Calculated properties

Within vdW-DF3-opt2, Zr3Al in Pm-3m is found to have a m_spin(Zr) of 0.00 μB.
Within DFT-PBEsol, ZrAu2 in I4/mmm is found to have a m_spin(Zr) of 0.00 μB.
CsCl-type ZrCo was studied in vdW-DF-cx, where its m_spin(Zr) equals 0.00 μB and its m_spin(Co) equals 0.00 μB.
C15 ZrZn2 was studied in vdW-DF2, where its m_spin(Zr) equals 0.50 μB.
ZrCl3 in P6_3/mcm, no. 193 was studied in vdW-DF2, where its m_spin(Zr) equals 0.00 μB.
AuBe5-type ZrNi5 in F-43m was studied in vdW-DF-cx, where its m_spin(Zr) equals 0.00 μB and its m_spin(Ni) equals 0.00 μB.
Within r²SCAN+D3, C15 ZrFe2 in Fd-3m, no. 227 is found to have a m_spin(Zr) of 0.70 μB and a m_spin(Fe) of 2.47 μB. Experiment gives ZrFe2 (Fd-3m) an ordered moment of 0.32 μB (for Zr, opposite to the moments of iron, at 4.2 K, by polarised neutron diffraction, on a single crystal) and an ordered moment of 1.56 μB (MgCu2 type, for Fe).
Within BLYP, Zr2Co in I4/mcm, no. 140 is found to have a m_spin(Zr) of 0.00 μB and a m_spin(Co) of 0.00 μB.